At the HSEsol level, the (110) surface of CoSn4 (Ccce) (8.2 Å film) shows a work function of 4.4 eV.
At the DFT (PBEsol) level, the V-Ga compound V5Ga3 (No. 119) (remark: without LO-TO splitting) shows a highest zone-center phonon frequency of 333 cm⁻¹.
According to r2SCAN meta-GGA, a substitutional Si impurity at the P site (SiP) (site 2 of 3) in In6P3AsSb2 (No. 6) (1 out of 6) has a substitution energy of 1.4 eV.
At the r2SCAN meta-GGA level, the Nb-W-Mo compound NbW4Mo (No. 156) shows a density of states within about 0.2 eV of the Fermi level of 0.365 states/eV per atom.
At the HSE06 hybrid DFT level, silver aluminum sulfide (AgAlS2) (No. 156) shows a lattice constant a of 3.519 Å and a lattice constant c of 6.858 Å. As measured, it has a = 3.5, c = 6.84 Å (diffraction).
According to PET-OMat-S (machine-learned potential), Sr2SnSbP (Cm) has a transverse speed of sound in a polycrystal of 1.794 km/s and an elastic Debye temperature of 188.3 K.
At the r2SCAN+SOC level, a substitutional Sb impurity at the Sn site (SbSn) in a sheet of ordered Sn0.5Ge0.5Se2 (25% Sb substitution) shows a work function of 5.5 eV.
At the sX-LDA level, SrTa4O11 (strontium tantalum oxide) (No. 182) shows a theoretical widest gap near the Fermi level of 4.694 eV and a theoretical gap between filled and empty levels of 4.694 eV.
According to TM, the (11-20) surface of Na2SrO2 (P-3m1) (5.6 Å film) has an electron affinity of 2.1 eV.
At the HSE06 hybrid DFT level, the (10-10) surface of Ti2TaZn6 (P6/mmm) (12.6 Å film) shows a density of states within about 0.2 eV of the Fermi level of 0.559 states/eV per atom.
According to DFT (PBEsol), CdZnSi2As4 (I-4) has a bulk modulus of 71 GPa.
According to DFT-LDA, a substitutional Sr impurity at the K site (SrK) (site 1 of 2) in K2PbZrSe4 (potassium lead zirconium selenide) (No. 10) (1 out of 8) has a theoretical widest gap near the Fermi level of 0.496 eV and a theoretical gap between filled and empty levels of 0.000 eV.
According to r2SCAN meta-GGA, LaGaTeS (No. 6) has a bulk modulus of 44 GPa.
At the SevenNet-0 (machine-learned potential) level, V12AlGaN2 (vanadium aluminum gallium nitride) (No. 148) shows a volume of 13 Å³ per atom.
At the PET-OMat-S (machine-learned potential) level, palladium phosphide sulfide (PdPS) (No. 198) shows a bulk modulus of 102 GPa.
At the DFT (PBEsol) level, MgRuO4 (magnesium ruthenium oxide) (No. 14) shows an elastic Debye temperature of 609.4 K.